DFT results

La2PN (space group P4/mmm, No. 123) | MACE-MPA-0 (machine-learned potential) | formation energy -1.22 eV/atom
Sr2CuCoO6 (space group P4/mmm), +2% uniaxial strain along [100] | DFT (PBE) | density of states within about 0.2 eV of the Fermi level 0.600 states/eV per atom | spin polarisation near the Fermi level -59.82 % | largest spin moment on one atom 1.901 μB
Zn2SSe (space group Pmn21) | PET-OMat-S (machine-learned potential) | formation energy -0.75 eV/atom
indium monosulfide, two-dimensional (2D) nanosheet, under an in-plane biaxial strain of +3% | DFT (PBEsol) | theoretical band gap 1.39 eV
rhenium ditelluride (space group Pa-3, No. 205), biaxially strained by -0.8% in the (110) plane | CHGNet 0.3.0 (machine-learned potential) | energy relative to the unstrained cell 1.300 meV/atom | mean in-plane stress, positive in tension -1.101 GPa
KMnCO3F (space group P-6m2, No. 187) | r2SCAN+rVV10 (remark: not the ground state) | mean electron effective mass 0.50 m_e
Ba2ZrTiO6 (space group Pmm2, No. 25) | DFT (PBE) | density 6.009 g/cm³ | mean distance to the nearest neighbour 2.200 Å | lattice constant a 4.154 Å | lattice constant b 5.823 Å | lattice constant c 5.823 Å | shortest distance from Ti to another atom 1.986 Å
CuGaI4 (space group I-4, No. 82) | HSEsol | theoretical band gap 2.76 eV
bct tin (space group I4/mmm, No. 139) | DFT (r2SCAN) | density 7.229 g/cm³ | mean distance to the nearest neighbour 3.320 Å | lattice constant a 3.529 Å | lattice constant c 4.378 Å | mean distance from the Sn site to its 12 nearest neighbours 3.390 Å; vs expt.: a = 3.182, c = 5.831 Å (diffraction); Sn (white tin, I41/amd): density = 7.3 g/cm³ (293 K)
AgCoF4 (space group P2_13, No. 198) | PBE+U | volume 15.8 Å³/atom
RbAu5 (space group P6/mmm, No. 191) | DFT-LDA | volume 20.6 Å³/atom; vs expt.: volume = 21.30 Å³/atom (diffraction)
Cd3ZnCl8, two-dimensional (2D) nanosheet | DFT-LDA | hole mass (harmonic mean over directions) 0.967 m_e
HfSSe (space group C2/m, No. 12) | HSE06@PBE | theoretical band gap 1.18 eV
WSi3O8 (space group C2, No. 5), +2% strain applied along the [001] axis | HSE06@PBE | theoretical smallest direct gap 2.795 eV
cubic cuprous nitride, -1.2% strain applied along the [001] axis | DFT (PBEsol) (remark: doubtful) | uniaxial stress, positive in tension -3.296 GPa
Mo2SeTe3 (space group P3m1), +2.4% biaxial strain in the (0001) plane, other dimensions held | rev-vdW-DF2 | theoretical smallest direct gap 0.660 eV
Ba2HgZnO4 (space group P4/mmm, No. 123) | PET-OMat-S (machine-learned potential) | elastic constant C44 10.57 GPa
CaGa5 (space group F-43m, No. 216), under 2 GPa pressure | DFT (PBE) | theoretical band gap 0.00 eV
ZrTiSi2 (space group Pmc2_1, No. 26), +1% strain along [001], no Poisson relaxation | PET-OMAD-S (machine-learned potential) | energy relative to the unstrained cell 1.038 meV/atom | uniaxial stress, positive in tension 2.025 GPa
BeS2 (space group Cccm), +1.5% biaxial strain in the (001) plane | SCAN | theoretical band gap 1.44 eV
BaPbBr6 (space group R-3m, No. 166) | WC (remark: doubtful: it includes the strain energy of another functional's geometry) | formation energy -1.19 eV/atom
Ga2AlP3 (space group P3m1, No. 156) | HSE06@PBE | theoretical smallest direct gap 2.614 eV
La2WO6 (space group P2_12_12_1, No. 19), +1% strain applied along the [010] axis | DFT (PBEsol) | energy relative to the unstrained cell 0.500 meV/atom | uniaxial stress, positive in tension 1.270 GPa
antiperovskite Sc3InB | PET-OMat-S (machine-learned potential) | volume 20.6 Å³/atom; vs expt.: volume = 18.96 Å³/atom (diffraction)